{"compound": "Ba5Bi2Te2", "space_group": "P21/c", "method": "r²SCAN+rVV10", "bulk modulus B0 [GPa]": 24}
{"compound": "Pr2TbTaN4", "space_group": "C2/c", "method": "DFT (PBEsol)", "bulk modulus B0 [GPa]": 181}
{"compound": "CeBiHf6Si8O32", "space_group": "I-4", "method": "DFT (r2SCAN)", "bulk modulus B0 [GPa]": 214}
{"compound": "CaCoAs2O7", "space_group": "P21/c", "method": "r²SCAN+U", "bulk modulus B0 [GPa]": 82}
{"compound": "RhSbTe", "space_group": "Pnma", "method": "DFT (r2SCAN)", "bulk modulus B0 [GPa]": 88}
{"compound": "Ho2GeO5", "space_group": "P21/c", "method": "DFT (r2SCAN)", "bulk modulus B0 [GPa]": 130}
{"compound": "Fe3GaGe2", "space_group": "P6/mmm", "method": "DFT (r2SCAN)", "bulk modulus B0 [GPa]": 127}
{"compound": "Zr4Mn3Fe3CoRu", "space_group": "P3m1", "method": "DFT (r2SCAN)", "bulk modulus B0 [GPa]": 104}
{"compound": "ZnInAlSnN4", "space_group": "Pc", "method": "DFT (r2SCAN)", "bulk modulus B0 [GPa]": 162}
{"compound": "CrB-type tantalum monoboride", "method": "DFT (r2SCAN)", "bulk modulus B0 [GPa]": 301, "lab value": "bulk modulus = 302 GPa (compression measurement)"}
{"compound": "Ba2MoO5", "space_group": "Pnma", "method": "r²SCAN+U", "bulk modulus B0 [GPa]": 85}
{"compound": "Zr3Ir3SiP2", "space_group": "P-62m", "method": "DFT (r2SCAN)", "bulk modulus B0 [GPa]": 229}